First-principles data

Cd<sub>6</sub>S<sub>3</sub>Se<sub>2</sub>Te in Cm, +1.6% uniaxial strain along [010]; PBEsol; volume per atom 27.5 A^3/atom
In$_2$GaAlO$_6$ in Cm, no. 8, uniaxially strained by +1.6% along [010]; PET-OMAD-S+D3(BJ) (machine-learned potential); volume per atom 11.5 A^3/atom
LaB<sub>6</sub> (lanthanum hexaboride) in Pm-3m; PET-OMAD-S (machine-learned potential); volume per atom 10.3 A^3/atom [experiment: volume 10.26 Å³/atom (diffraction)]
Cd<sub>2</sub>S<sub>2</sub>SeZn in Imm2; Stillinger-Weber (force field); volume per atom 24.1 A^3/atom
chalcopyrite CGSe in I-42d, -1.5% biaxial strain in the (001) plane; PBE; volume per atom 22.3 A^3/atom [experiment: unstrained CuGaSe2 (I-42d): volume 21.76 Å³/atom (293 K, diffraction)]
wurtzite beryllium telluride; revPBE; volume per atom 23.0 A^3/atom
ZrO<sub>2</sub> (zirconium(IV) oxide) in P4<sub>2</sub>/nmc, +1% uniaxial strain along [100]; PBEsol; volume per atom 11.1 A^3/atom [experiment: unstrained ZrO2 (P42/nmc): volume 11.13 Å³/atom (diffraction)]
Zn2SSe in R3m, +2.4% uniaxial strain along [0001]; Stillinger-Weber (force field); volume per atom 21.6 A^3/atom
MoW<sub>3</sub> in R-3m, +2.4% biaxial strain in the (11-20) plane; PBE; volume per atom 16.5 A^3/atom
PtCoB2 in I-4m2, +1% biaxial strain in the (001) plane; RPBE; volume per atom 9.7 A^3/atom
tetragonal tungstia in P4/ncc; CHGNet 0.3.0 (machine-learned potential) (remark: doubtful); volume per atom 14.5 A^3/atom [experiment: volume 13.74 Å³/atom (diffraction)]
O<sub>8</sub>SiZr<sub>3</sub> in Amm2; MACE-MPA-0+D3(BJ) (machine-learned potential); volume per atom 11.0 A^3/atom
LaLuMgO<sub>4</sub> in I4mm; PBEsol; volume per atom 12.4 A^3/atom
cubic zinc monoselenide; PBEsol; volume per atom 22.4 A^3/atom [experiment: volume 22.55 Å³/atom (diffraction)]
MoS<sub>3</sub>SeW in P3m1; MACE-MPA-0+D3(BJ) (machine-learned potential); volume per atom 18.4 A^3/atom
As<sub>2</sub>B<sub>3</sub>InN<sub>2</sub> in P3m1; r2SCAN+rVV10; volume per atom 12.7 A^3/atom
Cd<sub>2</sub>S<sub>3</sub>Zn in C2; PET-OMat-S+D3(BJ) (machine-learned potential); volume per atom 23.1 A^3/atom
tetragonal caesium superoxide, -2.4% biaxial strain in the (001) plane; PET-OMAD-S (machine-learned potential); volume per atom 21.2 A^3/atom [experiment: unstrained CsO2 (I4/mmm): volume 24.55 Å³/atom (diffraction)]
CuRu in P4/mmm; MACE-MPA-0 (machine-learned potential); volume per atom 13.0 A^3/atom
CuO2 in P42/mnm; MACE-MPA-0 (machine-learned potential); volume per atom 9.7 A^3/atom [experiment: CuO2 (Fmmm): volume 18.93 Å³/atom (diffraction)]
Bi<sub>2</sub>Te<sub>3</sub> (dibismuth tritelluride) in R-3m, -1.5% biaxial strain in the (0001) plane; PBE+D3(BJ); volume per atom 33.0 A^3/atom [experiment: unstrained Bi2Te3 (R-3m): volume 33.87 Å³/atom (diffraction)]
Cl<sub>2</sub>CoH<sub>4</sub>O<sub>2</sub> in C2/m; PBEsol; volume per atom 11.7 A^3/atom [experiment: volume 12.24 Å³/atom (298 K, diffraction)]
C<sub>4</sub>GeSi<sub>5</sub> in R3m; LDA (remark: doubtful: this method may have relaxed the cell to another structure than the given one); volume per atom 12.1 A^3/atom
AlBSb<sub>2</sub> in Pmma; LDA; volume per atom 24.8 A^3/atom